| Formula | Symmetry | Case | Method | Remark | Result | expt. |
|---|---|---|---|---|---|---|
| TaNbPd10 | C2/m | - | DFT-PBEsol | - | mean density of states in a window of roughly ±0.4 eV centred on EF 0.574 states/eV per atom; modulus of rigidity (Hill average) 89.03 GPa; VRH-averaged elastic modulus E 234.7 GPa; Poisson's ratio (Voigt–Reuss–Hill average) 0.318; aggregate compressional wave velocity VP 5.173 km/s; aggregate shear-wave velocity VS 2.673 km/s | - |
| orthorhombic YSeI | Pmmn | same cell size and shape as YSI | HSE06+D3 | without LO-TO splitting | highest-frequency Γ mode without LO–TO splitting 259 1/cm | - |
| tetragonal Ga4P2BiSb | P-4m2 | - | DFT-HSE06 | - | theoretical band gap Eg 0.34 eV | - |
| tetragonal CsRbInGaO4 | I-4 | at 9 gigapascals | DFT-r2SCAN | - | volume 16.4 Å^3/atom | - |
| tetragonal WRuAl2 | I4/mmm | same cell size and shape as WRuNi2 | r2SCAN+rVV10 | - | mean density of states in a window of roughly ±0.2 eV centred on EF 0.541 states/eV per atom; mean Fermi velocity ⟨vF⟩ 6.696 10⁵ m/s | - |
| trigonal Pb2SnSe2Te | P-3m1 | biaxial ε∥ = +1.5%, (10-10) plane | rev-vdW-DF2 | without LO-TO splitting | highest-frequency Γ mode without LO–TO splitting 134 1/cm | - |
| tetragonal Cs2HgTe2 | I4/mmm | - | MACE-MPA-0 (machine-learned potential) | doubtful: it relaxed to a cell whose proportions differ from the given one's by over 8% | volume 61.1 Å^3/atom | - |
| CsCl-type FeSi | - | biaxial ε∥ = +1%, (111) plane | MS0 | - | mean density of states in a window of roughly ±0.2 eV centred on EF 0.081 states/eV per atom; ΔE vs. the undeformed cell 2.147 meV per atom; average in-plane normal stress (+ tensile, − compressive) 3.490 GPa | - |
| monoclinic Al2S3 | Cc | - | DFT (LDA) | - | theoretical band gap Eg 2.69 eV | Al2S3 (P61): band gap 4.1 eV |
| cubic MgHfCuZn | F-43m | - | DFT-HSE06 | doubtful: it includes the strain energy of another functional's geometry | E_form -0.13 eV per atom | - |
| rock-salt PbSe | Fm-3m | +2.4% biaxial strain in the (110) plane | DFT (LDA) | - | volume 28.4 Å^3/atom | unstrained PbSe (Fm-3m): volume 28.45 Å³/atom (120 K, diffraction) |
| CSi5 | P2/m | - | DFT (LDA) | - | E_form 0.25 eV per atom | - |
| rhombohedral Mg3ZnSTe3 | R3m | - | B3LYP | - | volume 30.5 Å^3/atom | - |
| cubic NaCaCdBi | F-43m | - | HSEsol | - | theoretical minimum direct band gap 0.318 eV | - |
| NaO2Cl | C2/c | +0.5% uniaxial strain along [001] | DFT-PBEsol | - | ΔE vs. the undeformed cell 0.053 meV per atom; uniaxial stress (tension positive) 0.225 GPa | - |
| tetragonal BeAg2SiO4 | I-4 | - | MACE-MPA-0 (machine-learned potential) | - | C44 41.11 GPa; Poisson's ratio (Voigt–Reuss–Hill average) 0.353; aggregate compressional wave velocity VP 5.411 km/s; aggregate shear-wave velocity VS 2.579 km/s; Debye temperature from elastic wave velocities 382.6 K | - |